{"formula": "cubic calcium zinc nitride (Ca6Zn2N)", "sg": "Fm-3m", "xc": "DFT (PBEsol)", "ΔE_f [eV/atom]": -0.3}
{"formula": "trigonal Pt-Al compound Pt2Al3", "sg": "P-3m1", "xc": "BLYP", "ΔE_f [eV/atom]": -1.1, "lab value": "formation enthalpy -475 kJ/mol (quoted from the de Boer and Pretorius compilations)"}
{"formula": "orthorhombic Nb-Ru-Co-Pt compound NbRuCoPt", "sg": "Pmmm", "xc": "r2SCAN meta-GGA", "ΔE_f [eV/atom]": -0.4}
{"formula": "trigonal bismuth manganese fluoride (BiMn2F9)", "sg": "P-3m1", "xc": "r2SCAN meta-GGA", "ΔE_f [eV/atom]": -2.7}
{"formula": "hexagonal gold rhodium oxide (AuRhO2)", "sg": "P6_3/mmc", "xc": "DFT-LDA", "ΔE_f [eV/atom]": -0.7}
{"formula": "monoclinic Zr-Ta-V compound ZrTaV4", "sg": "Cm", "xc": "DFT (PBEsol)", "ΔE_f [eV/atom]": 0.0}
{"formula": "Sn4GeTe5", "sg": "R-3m", "xc": "DFT (PBEsol)", "ΔE_f [eV/atom]": -0.2}
{"formula": "NaAg3ZrSe2S2", "sg": "Cmm2", "xc": "r2SCAN meta-GGA", "ΔE_f [eV/atom]": -0.9}